First-principles data

1. tetragonal Eu2RhH4 in I4/mmm: r²SCAN theoretical density 7.47 g cm⁻³, decomposition energy ΔEd (compound minus competing phases) 47 meV per atom, cohesive energy 3.34 eV/atom, N(EF) 0.83 per eV per atom
2. t-elemental selenium: GGA-PBE magnetic moment 0.00 μB per atom
3. tetragonal Li2PbOs2O7 in I4/mmm: r²SCAN linear response spin-wave bandwidth (linear response) 242 meV, paramagnetic Curie temperature θp from linear-response theory -882 K, spin-wave velocity (linear response) 100.1 km/s
4. orthorhombic TaIrBe in Pnma: r²SCAN volume 13.3 Å³ per atom
5. Fe2GaAl3 in P4mm: r²SCAN theoretical density 5.67 g cm⁻³, cohesive energy 4.01 eV/atom, N(EF) 0.04 per eV per atom
6. Pb2(C2O4)F2 in C2/m: r²SCAN+rVV10 ΔHf -1.69 eV/atom
7. monoclinic CuMn2Ge2O6(OH)4 in P21/c: a study of an altermagnet's splitting in HSE06 (with r²SCAN's k-mesh correction) (remark: from a coarse k-mesh) mean AM spin splitting at the HSE06 level 0.085 eV
8. YPb in Cmcm: r²SCAN theoretical density 8.47 g cm⁻³, decomposition energy ΔEd (compound minus competing phases) 22 meV per atom, cohesive energy 4.15 eV/atom, N(EF) 0.51 per eV per atom
9. hexagonal CsTiBr3 in P63/mmc: GGA-PBE volume 33.9 Å³ per atom; vs measured: volume = 32.27 Å³/atom (diffraction)
10. rhombohedral Fe8N7 in R-3m: r²SCAN theoretical density 5.55 g cm⁻³, decomposition energy ΔEd (compound minus competing phases) 81 meV per atom, cohesive energy 4.78 eV/atom, N(EF) 0.32 per eV per atom
11. orthorhombic niobium oxide trifluoride in Imm2: r²SCAN+D4 calculated minimum direct band gap 4.38 eV
12. tetragonal silver(I) metaphosphate in I-4: GGA-PBE ΔHf -1.51 eV/atom
13. trigonal Cs2Os2Mo6O27 in P-3: r²SCAN+U volume 21.2 Å³ per atom
14. orthorhombic yttrium hafnate in Amm2: r²SCAN magnetic moment 0.00 μB per atom
15. cubic perovskite silver metaniobate: r²SCANh calculated minimum direct band gap 2.81 eV, theoretical density 6.70 g cm⁻³, decomposition energy ΔEd (compound minus competing phases) 37 meV per atom; vs measured: AgNbO3 (Pbcm): band gap = 2.8 eV (polycrystal, UV-vis absorption); AgNbO3 (phase not stated): density = 6.8 g/cm³ (theoretical (X-ray) density)
16. KCu2TaSe4 in Ama2: r²SCAN G 10 GPa, elastic modulus (E) 26 GPa